DFT results

Hg2ZnTe3 (C2) (+0.5% uniaxial strain parallel to [100]) was studied in r2SCAN+SOC, where its hole mass (harmonic mean over directions) equals 0.501 m_e.
Within DFT (PBE), NaNF6 (Fm-3m) (remark: doubtful) is found to have a hole mass (harmonic mean over directions) of 7.236 m_e.
LaYO3 (P3m1) (+0.75% uniaxial strain along [0001]) was studied in SCAN, where its hole mass (harmonic mean over directions) equals 1.196 m_e, its energy relative to the unstrained cell equals 0.184 meV/atom and its uniaxial stress, positive in tension equals 0.812 GPa.
Ge4SSe2Te (Pm) was studied in r2SCAN+rVV10, where its hole mass (harmonic mean over directions) equals 0.434 m_e.
Li6CdCl8 (Fm-3m) was studied in DFT (PBEsol) (remark: doubtful), where its hole mass (harmonic mean over directions) equals 1.488 m_e.
AsAlO3 (R3m) (pressurized to 4.5 GPa) was studied in PW91, where its hole mass (harmonic mean over directions) equals 1.415 m_e.
Within DFT (PBEsol), ordered Ba0.5Sr0.5HfO3 (Fm-3m) (remark: doubtful) is found to have a hole mass (harmonic mean over directions) of 1.194 m_e.
ordered Hf0.5Zr0.5O2 (Pc) (pressurized to 8 GPa) was studied in DFT (PBEsol), where its hole mass (harmonic mean over directions) equals 1.524 m_e.
Within r2SCAN meta-GGA, HfO2 (C2/m) (-1.6% biaxial strain parallel to (100)) (remark: doubtful) is found to have a hole mass (harmonic mean over directions) of 3.500 m_e.
Within r2SCAN+D3(BJ), MgSn5O6 (Cm) is found to have a hole mass (harmonic mean over directions) of 0.782 m_e.
Within PBE+D3(BJ), In4Ga4S3Se5 (P3m1) is found to have a hole mass (harmonic mean over directions) of 0.232 m_e.
Al3Nb3N8 (Pm) was studied in DFT (PBEsol), where its hole mass (harmonic mean over directions) equals 1.594 m_e.
In2AlPAs2 (Cm) was studied in DFT (PBEsol), where its hole mass (harmonic mean over directions) equals 0.081 m_e.
ordered Mg0.5Cd0.5S0.5Se0.5 (R3m) was studied in DFT (PBEsol), where its hole mass (harmonic mean over directions) equals 0.392 m_e.
Zn3S2Se (I-4m2) (-1.5% biaxial strain in the (001) plane) was studied in GLLB-SC, where its hole mass (harmonic mean over directions) equals 0.370 m_e.
Ba3B2As4 (P2_12_12_1) (+2% biaxial strain parallel to (010)) was studied in DFT (PBE), where its hole mass (harmonic mean over directions) equals 2.101 m_e.
LaScTe3 (P3m1) (lattice parameters set to LaAlTe3 values) was studied in PBE+D3(BJ), where its hole mass (harmonic mean over directions) equals 0.689 m_e.
Within DFT (PBEsol), LiCaAlF6 (P-31c) (-0.75% biaxial strain in the (0001) plane) (remark: doubtful) is found to have a hole mass (harmonic mean over directions) of 8.001 m_e.
When unstrained CsPbBr3 (Pnma) is measured, the hole mass is 0.24 m_e (single crystal, angle-resolved photoelectron spectroscopy). cubic CsPbBr3 (-0.75% biaxial strain parallel to (001)) was studied in DFT-LDA, where its hole mass (harmonic mean over directions) equals 0.101 m_e, its energy relative to the unstrained cell equals 1.063 meV/atom and its mean in-plane stress, positive in tension equals -0.535 GPa.
LiInO2 (I41/amd) was studied in SCAN, where its hole mass (harmonic mean over directions) equals 0.946 m_e.
Y3TaO7 (Cmcm) (+1% biaxial strain parallel to (001)) was studied in DFT (PBE), where its hole mass (harmonic mean over directions) equals 1.742 m_e, its energy relative to the unstrained cell equals 2.089 meV/atom and its mean in-plane stress, positive in tension equals 2.708 GPa.
Within DFT-LDA, CdPtH6 (R-3) (pressurized to 6 GPa) is found to have a hole mass (harmonic mean over directions) of 0.473 m_e.
GaAl2Sb3 (Imm2) was studied in mBJ, where its hole mass (harmonic mean over directions) equals 0.193 m_e.
Within DFT (PBEsol), β-Si3N4 (+1.5% biaxial strain parallel to (11-20)) is found to have a hole mass (harmonic mean over directions) of 0.998 m_e, an energy relative to the unstrained cell of 6.642 meV/atom and a mean in-plane stress, positive in tension of 6.806 GPa.